Simulation summary

Calculations on HfTiO4 (space group I41md) (+2.25% biaxial strain in the (001) plane, other dimensions held) with GW (G₀W₀@PBE) yield a calculated band-gap energy of 3.84 eV. In experiments on HfTiO4 (orthorhombic, Pbcn), the optical gap is 3.42 eV (film, annealed, indirect allowed transition, XPS Hf:Ti 0.38:0.62, optical absorption). With DFT (PBEsol), we obtain for La2MnSiO6 (space group P4/mmm) a calculated band-gap energy of 0.00 eV. With PBE0, we obtain for ordered InAs₀.₂₅P₀.₇₅ (space group Pm, #6) a calculated band-gap energy of 1.65 eV. Calculations on C1 Ge1 (space group P3m1, #156) (under biaxial strain of -1.5% in the (0001) plane) with DFT-LDA yield a calculated band-gap energy of 1.78 eV. With PBE0@PBE, we obtain for Ge2 Hf1 O8 Zr1 (space group I4̄, #82) (external pressure of 10 GPa) a calculated band-gap energy of 6.82 eV. With r2SCAN+rVV10, we obtain for H1 S1 (space group P4₁2₁2, #92) a calculated band-gap energy of 3.83 eV. Calculations on ordered Mg₀.₅Zn₀.₅F₂ (space group Cmmm, #65) (+4.5% shear, axes [010] and [001]) with HSE06@PBE yield a calculated band-gap energy of 7.27 eV. Calculations on Cs₂AgBiCl₆ double perovskite (under biaxial strain of -3.6% in the (111) plane) with HSE06@PBE yield a calculated band-gap energy of 2.76 eV. As measured, unstrained Cs2AgBiCl6 (cubic double perovskite, Fm-3m) has a band gap of 2.77 eV (powder, optical absorption). Calculations on O2 Si1 (space group P3₁21, #152) (external pressure of 5 GPa) with HSE06@PBE yield a calculated band-gap energy of 7.89 eV. Experiment gives O2 Si1 (hexagonal, P3121) at ambient pressure a band gap of 8.9 eV (direct). With PBE+D3(BJ), we obtain for the zinc telluride ZnTe (space group P6₃mc, #186) a calculated band-gap energy of 1.31 eV. In the lab, ZnTe (cubic, F-43m) shows a band gap of 2.26 eV (300 K). With r2SCAN meta-GGA, we obtain for HfSnO4 (space group P4/mmm) (on the lattice of HfTiO4) a calculated band-gap energy of 1.68 eV. Calculations on the hafnium zirconium tin selenide HfZr₂SnSe₈ (space group I4̄, #82) with HSE06@PBE yield a calculated band-gap energy of 1.23 eV.